With HSE06, we obtain for Zr₃CuN (space group No. 47) a volume of 17 Å³/atom.
With Tersoff (force field), we obtain for Ge₃Si₇ (space group No. 44) (+0.5% uniaxial strain along [010]) a volume of 21 Å³/atom.
Calculations on AgLaOSe (space group No. 129) with LDA yield a volume of 19 Å³/atom.
With PET-OMat-S (machine-learned potential), we obtain for Al4Pb (space group I4/m) a volume of 20 Å³/atom.
With r²SCAN0, we obtain for HfScYMgO₆ (space group No. 146) a volume of 12 Å³/atom.
Calculations on BiCaAu (space group No. 216) with MS0 yield a volume of 27 Å³/atom. In experiments on it, the volume is 26.80 Å³/atom (diffraction).
Calculations on Al₃Ga₅TeSe₇ (space group No. 156) (-0.75% biaxial strain in the (0001) plane) with HSE06+D3(BJ) yield a volume of 24 Å³/atom.
With PBEsol, we obtain for paramontroseite VO₂ (space group No. 62) (-2.4% biaxial strain in the (010) plane) a volume of 10 Å³/atom. As measured, unstrained VO2 (Pnma) has a volume of 11.21 Å³/atom (diffraction).
With GFN1-xTB (tight binding), we obtain for GeSi₇ (space group No. 25) a volume of 22 Å³/atom.
Calculations on BiInTe₂ (space group No. 160) with PBEsol yield a volume of 33 Å³/atom.
With LDA, we obtain for YScCu2Ga2 (space group P-3m1) (at 9 GPa) a volume of 16 Å³/atom.
With non-SCC DFTB (tight binding), we obtain for orthorhombic tridymite (SiO₂) (space group No. 20) (-1% uniaxial strain along [001]) a volume of 14 Å³/atom. Experimentally, unstrained SiO2 (C2221) has a volume of 15.08 Å³/atom (diffraction).
With r2SCAN, we obtain for Al₂Ag₂SSe₃ (space group No. 5) a volume of 24 Å³/atom.
With r2SCAN, we obtain for Fe₈Co (space group No. 139) a volume of 10 Å³/atom.
Calculations on Ga₂In₂SSe₃ (space group No. 6) with r²SCAN+D3(BJ) yield a volume of 26 Å³/atom.
With sX-LDA, we obtain for MoBr6 (space group R-3) a volume of 27 Å³/atom.